When Fe<sub>4</sub>Co<sub>5</sub>Ge<sub>2</sub> [P-4m2, tetragonal] is calculated with r2SCAN meta-GGA, the volume is 12.1 Å³/atom.
When Ni<sub>2</sub>ZnGa [Fm-3m, cubic] is calculated with r2SCAN meta-GGA, the volume is 11.7 Å³/atom.
When Cd<sub>2</sub>SCl<sub>2</sub> [P-3m1, trigonal] is calculated with r2SCAN+rVV10, the volume is 22.8 Å³/atom.
We ran r2SCAN meta-GGA on HoIrSb [Pnma, orthorhombic] and found that its volume is 20.9 Å³/atom.
When ScTi2N [Cmmm] is calculated with r2SCAN meta-GGA, the volume is 15.1 Å³/atom.
We ran r2SCAN+rVV10 on SnBiSb<sub>2</sub> [R3m, rhombohedral] and found that its volume is 31.2 Å³/atom.
When Be6W5O20(O2)2 [P-4] is calculated with r2SCAN meta-GGA, the volume is 20.8 Å³/atom.
When Hf<sub>10</sub>InGa<sub>3</sub>C<sub>6</sub>Sb [P3m1, trigonal] is calculated with DFT (PBEsol), the volume is 15.9 Å³/atom.
When Ti<sub>3</sub>Rh<sub>2</sub>Au<sub>2</sub> [I4/mmm, tetragonal] is calculated with r2SCAN meta-GGA, the volume is 15.8 Å³/atom.
We ran DFT (PBEsol) on TiCoSi [Pnma, orthorhombic] and found that its volume is 12.6 Å³/atom.
When orthorhombic LaVO<sub>3</sub> is calculated with HSE06 hybrid DFT, the volume is 12.0 Å³/atom. In the lab, it shows a volume of 12.11 Å³/atom (diffraction).
We ran r2SCAN meta-GGA on Ta<sub>4</sub>Ni<sub>2</sub>Pt<sub>3</sub> [I4/mmm, tetragonal] and found that its volume is 15.5 Å³/atom.
When PbBi [Cmcm, orthorhombic] is calculated with r2SCAN+rVV10, the volume is 32.8 Å³/atom.
When Ba<sub>8</sub>Sr<sub>7</sub>Hg(O<sub>2</sub>)<sub>16</sub> [P1, triclinic] is calculated with r2SCAN meta-GGA, the volume is 15.8 Å³/atom.
We ran r2SCAN meta-GGA on Nb<sub>8</sub>Si<sub>11</sub>As<sub>5</sub> [Pmm2, orthorhombic] and found that its volume is 15.9 Å³/atom.
We ran r2SCAN meta-GGA on ReB [P-3m1, trigonal] and found that its volume is 10.5 Å³/atom.
We ran r2SCAN meta-GGA on Sc2Zr7N10 [P63/mmc] and found that its volume is 12.1 Å³/atom.
When TlY<sub>16</sub>BiNi<sub>14</sub>O<sub>56</sub> [C2/m, monoclinic] is calculated with r2SCAN+U, the volume is 11.1 Å³/atom.
We ran HSE06 hybrid DFT on Ac<sub>2</sub>Te<sub>3</sub>O<sub>12</sub> [P2<sub>1</sub>/c, monoclinic] and found that its volume is 14.8 Å³/atom.
We ran r2SCAN+U on Sr<sub>4</sub>HfV<sub>3</sub>O<sub>12</sub> [Pnnm, orthorhombic] and found that its volume is 12.1 Å³/atom.
We ran DFT (PBEsol) on NbS<sub>2</sub> [I4/m, tetragonal] and found that its volume is 21.3 Å³/atom.
When Ca3MoO6 [R-3] is calculated with r2SCAN meta-GGA, the volume is 13.8 Å³/atom.
We ran r2SCAN+rVV10 on MgSiB<sub>3</sub> [P-3m1, trigonal] and found that its volume is 11.6 Å³/atom.
We ran r2SCAN meta-GGA on Hg<sub>3</sub>ScHf<sub>5</sub>N<sub>5</sub> [P3m1, trigonal] and found that its volume is 14.4 Å³/atom.